Computed values

Formula, Space group, Case, experiment, Method, Remark, Result
antifluorite Mg2Sn, Fm-3m, -, volume = 25.80 Å³/atom (diffraction), DFT-LDA, -, volume 25.1 Å³/atom
La2TiRuO6, P4/mmm, under 8 GPa, -, DFT (PBEsol), -, density of states within about 0.2 eV of the Fermi level 0.286 states/eV per atom
NiGa4Al, I4/mcm, -, -, DFT (PBE), -, volume 16.2 Å³/atom
CoSi, P63/mmc, -, -, TPSS, doubtful: it includes the strain energy of another functional's geometry, energy relative to the P213 structure 826.6 meV/atom
InBNSb, P3m1, -, -, rev-vdW-DF2, -, density of states within about 0.2 eV of the Fermi level 0.311 states/eV per atom
HfTe2, P-3m1, -, -, DFT-LDA, -, density of states within about 0.2 eV of the Fermi level 0.305 states/eV per atom; mean Fermi velocity 5.202 10⁵ m/s
Pb2HfTiO6, Fm-3m, "+2.4% uniaxial strain along [110], other dimensions held", -, DFT (r2SCAN), doubtful, hole mass (harmonic mean over directions) 0.485 m_e; energy relative to the unstrained cell 5.636 meV/atom
AuNiPdGe, P3m1, -, -, DFT (PBEsol), doubtful, mean Fermi velocity 3.627 10⁵ m/s
Ba2ZrTiO6, P4/mmm, uniaxial strain ε = -1.5% along [110], -, MACE-MPA-0 (machine-learned potential), -, volume 14.2 Å³/atom
orthorhombic FeSe, Cmme, +1.5% equibiaxial strain in (001), -, DFT-LDA, -, density of states within about 0.4 eV of the Fermi level 0.732 states/eV per atom; largest spin moment on one atom 1.758 μB
Ta5Ge3, P63/mcm, -, -, DFT (PBE), -, volume 16.9 Å³/atom
SiGe, R3m, +0.5% equibiaxial strain in (11-20), -, hybrid DFT (HSE06), -, calculated smallest direct gap 1.377 eV
In3Na5O4, Pmm2, uniaxial strain ε = -1% along [010], -, revPBE, -, volume 19.6 Å³/atom
Mo2CoNi, Pmmm, keeping the Fe2CoNi lattice, -, DFT (PBEsol), -, density of states within about 0.2 eV of the Fermi level 0.616 states/eV per atom
Li4SrN2, I41/amd, -1% equibiaxial strain in (001), -, DFT (PBEsol), -, "hole mass (harmonic mean over directions) 4.149 m_e; energy relative to the unstrained cell 1.418 meV/atom; mean in-plane stress, positive in tension -1.378 GPa"
Pd4GeSn, P-6m2, -, -, MACE-MPA-0 (machine-learned potential), -, lowest optical phonon at the zone centre (negative if imaginary) -47.52 cm⁻¹
Sn3TiS4Se4, P-3m1, -, -, r2SCAN+D3(BJ), -, volume 23.7 Å³/atom
CoFeSe2, P-4m2, -, -, rev-vdW-DF2, -, formation energy -0.30 eV/atom
HfZr2N3, P-3m1, -, -, PET-MAD-S 1.6 (machine-learned potential), -, volume 12.0 Å³/atom
wurtzite InSb, P63mc, -, "InSb (F-43m): microindentation hardness = 2.21 GPa, longitudinal speed of sound = 3.59 km/s (293 K), transverse speed of sound = 1.91 km/s (293 K), Debye temperature = 203 K; InSb (sphalerite, F-43m): Poisson's ratio = 0.27", BLYP, doubtful, elastic constant C44 14.47 GPa; Poisson's ratio (Hill average) 0.256; Vickers hardness (empirical estimate) 2.543 GPa; longitudinal speed of sound in a polycrystal 3.211 km/s; transverse speed of sound in a polycrystal 1.840 km/s; elastic Debye temperature 178.7 K
Hf6CN5, C2/m, uniaxial strain ε = -0.8% along [100], -, DFT (r2SCAN), -, lattice constant a 13.88 Å; lattice constant b 3.209 Å; lattice constant c 6.409 Å; density 13.77 g/cm³; mean distance to the nearest neighbour 2.234 Å; shortest distance from Hf to its first shell of neighbours 2.215 Å
TaVMo2P4, Pmm2, -, -, DFT (r2SCAN), -, density of states within about 0.2 eV of the Fermi level 0.432 states/eV per atom
Hf3ZrN4, C2/m, -1.5% uniaxial strain along [010], -, PET-OMat-S (machine-learned potential), -, "energy relative to the unstrained cell 2.544 meV/atom; uniaxial stress, positive in tension -4.746 GPa"
cubic double perovskite Cs2AgInI6, -, -, -, SevenNet-0+D3(BJ) (machine-learned potential), -, volume 41.1 Å³/atom